Computed values

formula & space group & system & experiment & method & remark & result \\
\hline
W$_3$TaS$_2$Se$_6$ & P3m1, No. 156 & - & - & PBE & doubtful: the average over energy may be far from the value at the Fermi level itself, and can even change the other way & density of electronic states g(E) within roughly 0.4 eV on either side of the Fermi level 0.194 states/eV per atom \\
In2NiSn & P3m1 & - & - & PBE & - & density of electronic states g(E) within roughly 0.2 eV on either side of the Fermi level 0.532 states/eV per atom \\
Pb$_2$ZrTiO$_6$ & Amm2, No. 38 & (001) in-plane biaxial strain of -1.5% & - & PBE & doubtful & hole effective mass (harmonic mean over directions) 0.628 m_e \\
Sn$_2$CGe & P6$_3$mc, No. 186 & (0001) in-plane biaxial strain of +2% & - & PBEsol & - & density of electronic states g(E) within roughly 0.2 eV on either side of the Fermi level 0.182 states/eV per atom; E$_{strained}$ − E$_{unstrained}$ 7.307 meV per atom; half-trace of the in-plane stress tensor (compression negative) 2.686 GPa \\
TiSi & Cmmm, No. 65 & starting from the Amm2 structure & TiSi (Pnma): band gap = 0 eV (metallic, no gap) & SCAN & - & theoretical E$_{gap}$ 0.00 eV \\
Au4In & P-6m2 & - & - & PBE+D4 & - & theoretical E$_{gap}$ 0.00 eV \\
ordered HgS$_{0.5}$Te$_{0.5}$ & P3m1, No. 156 & in the Cd$_2$STe lattice & - & PBEsol & doubtful & stiffness matrix element C44 6.75 GPa; VRH Poisson's ratio 0.426; polycrystalline longitudinal sound velocity 2.833 km s⁻¹; transverse acoustic velocity v$_T$ in polycrystalline form 1.014 km s⁻¹; elastic-constant Debye temperature T$_D$ 111.3 K \\
Na2ClBr & R-3m & +2% biaxial strain in the (10-10) plane & - & PBE & - & length of lattice vector c 20.70 Å; crystal density 2.603 g/cm3; average nearest-neighbor distance ⟨d$_{NN}$⟩ 2.899 Å; minimum first-shell distance around Br 2.984 Å; largest Br–ligand distance in the first coordination shell 3.012 Å; relative change in the (10$\bar{1}$0) interplanar spacing -1.450 % \\
WSSe & P$\bar{3}$m1, No. 164 & (0001) in-plane biaxial strain of -1.5% & - & GFN1-xTB (tight binding) & - & volume 17.5 Å³/atom \\
ordered MnS$_{0.5}$Te$_{0.5}$ & Cm, No. 8 & - & - & MACE-MPA-0 (machine-learned potential) & doubtful: it relaxed to a cell whose proportions differ from the given one's by over 8% & volume 27.5 Å³/atom \\
TaMoTe$_4$ & P$\bar{6}$m2, No. 187 & - & - & PET-OMAD-S (machine-learned potential) & doubtful: it includes the strain energy of another functional's geometry & formation energy per atom -0.29 eV atom⁻¹ \\
AlBr3 & - & sheet, on the lattice of IrBr3 & - & HSEsol & - & CBM depth below vacuum 2.61 eV \\
AgHgBiS$_3$ & Cc, No. 9 & - & - & r²SCAN & - & crystal density 7.091 g/cm3; average nearest-neighbor distance ⟨d$_{NN}$⟩ 2.478 Å; a-axis lattice constant 7.172 Å; b-axis lattice constant 11.74 Å; length of lattice vector c 7.544 Å; conventional-cell β 115.2 deg \\
Pt$_3$In$_5$Al & P3m1, No. 156 & -1% uniaxial deformation along [0001] & - & MACE-MPA-0 (machine-learned potential) & - & volume 21.8 Å³/atom \\
PbSnGeTe4 & - & sheet, +0.8% biaxial strain in its plane & - & PBEsol & doubtful & vacuum work function 5.18 eV \\
GaHg2K & F-43m & on the lattice of KIn2Ga & - & PET-MAD-S 1.6 (machine-learned potential) & - & lowest ω$_{opt}$(Γ) (< 0 if imaginary) 45.04 cm^-1 \\
zinc-blende ZnSe & - & uniaxial ε_[111] = +2%, ε$_⊥$ = 0 & unstrained ZnSe (zincblende, F-43m): static permittivity = 9.2 & PBEsol & doubtful & static ε$_r$ 10.6 \\
InMnO$_3$ & P6$_3$/mmc, No. 194 & (0001) biaxial strain, ε$_∥$ = -2.4%, ε$_⊥$ = 0 & InMnO3 (P63cm): ordered moment = 3.25 μB (for Mn, at 1.5 K, by neutron diffraction, on a powder) & HSE06 & not the ground state & largest atomic spin magnetic moment 3.273 Bohr magnetons \\
W$_3$MoTeSe$_7$ & Pm, No. 6 & (001) in-plane biaxial strain of -3% & - & PBE+D3(BJ) & - & a-axis lattice constant 5.800 Å; b-axis lattice constant 3.200 Å; length of lattice vector c 13.13 Å; crystal density 9.052 g/cm3; average nearest-neighbor distance ⟨d$_{NN}$⟩ 2.545 Å; minimum first-shell distance around Se 2.498 Å \\
NbMoS4 & P-6m2 & +1.5% uniaxial strain along [11-20] & - & PBE+D3(BJ) & - & avg. transverse strain ε$_T$ -0.287 % \\
ordered AlSb$_{0.25}$P$_{0.75}$ & P$\bar{4}$3m, No. 215 & in the Al$_4$AsP$_3$ lattice & - & PBEsol & - & average nearest-neighbor distance ⟨d$_{NN}$⟩ 2.372 Å; average distance from the Sb site to its 4 nearest neighbors 2.527 Å \\
Bi4Se3Te3 & Pm & +1% biaxial strain in the (001) plane & - & SevenNet-0+D3(BJ) (machine-learned potential) & - & E$_{strained}$ − E$_{unstrained}$ 0.809 meV per atom; half-trace of the in-plane stress tensor (compression negative) 0.429 GPa \\
ferruccite (NaBF4) & Cmcm & +3.6% shear strain between [010] and [001] & - & LDA & - & E$_{strained}$ − E$_{unstrained}$ 0.862 meV per atom; shearing stress 0.737 GPa \\
Sr$_2$ZrSnO$_6$ & P4/mmm, No. 123 & - & - & rigid-ion Morse (force field) & - & volume 13.9 Å³/atom \\
CoNiSi$_4$ & R$\bar{3}$m, No. 166 & -0.5% uniaxial deformation along [1$\bar{1}$00] & - & PBEsol & - & length of lattice vector c 37.08 Å; crystal density 5.036 g/cm3; average nearest-neighbor distance ⟨d$_{NN}$⟩ 2.278 Å; minimum first-shell distance around Ni 2.295 Å; largest Ni–ligand distance in the first coordination shell 2.391 Å; avg. transverse strain ε$_T$ 0.152 % \\
ceria (CeO2) & Fm-3m & +4.5% uniaxial strain along [111], other dimensions held & - & r²SCAN & - & E$_{strained}$ − E$_{unstrained}$ 18.19 meV per atom; uniaxial tensile stress (negative in compression) 9.627 GPa \\
beta-SbO$_2$ & - & uniaxial ε_[001] = +1.6%, ε$_⊥$ = 0 & - & PET-OMat-S (machine-learned potential) & - & E$_{strained}$ − E$_{unstrained}$ 2.061 meV per atom; uniaxial tensile stress (negative in compression) 3.034 GPa \\
In$_2$Ga$_2$PSb$_3$ & P3m1, No. 156 & - & - & PBEsol & - & volume 29.2 Å³/atom \\
LiAgNi$_2$O$_4$ & P2/m, No. 10 & - & - & PBE & - & density of electronic states g(E) within roughly 0.2 eV on either side of the Fermi level 0.373 states/eV per atom; DOS spin polarization near E$_F$ 23.25 %; largest atomic spin magnetic moment 1.229 Bohr magnetons \\
CrMoN$_2$ & P3m1, No. 156 & -3% uniaxial deformation along [1$\bar{1}$00] & - & PBE & - & a-axis lattice constant 5.501 Å; length of lattice vector c 5.435 Å; crystal density 8.054 g/cm3; average nearest-neighbor distance ⟨d$_{NN}$⟩ 2.043 Å; minimum first-shell distance around Mo 2.046 Å; largest Mo–ligand distance in the first coordination shell 2.184 Å \\
InBPSb & Pmm2, No. 25 & - & - & PBE & - & formation energy per atom 0.18 eV atom⁻¹ \\
CrZrN$_2$Cl & F222, No. 22 & - & - & PBEsol & - & formation energy per atom -0.76 eV atom⁻¹ \\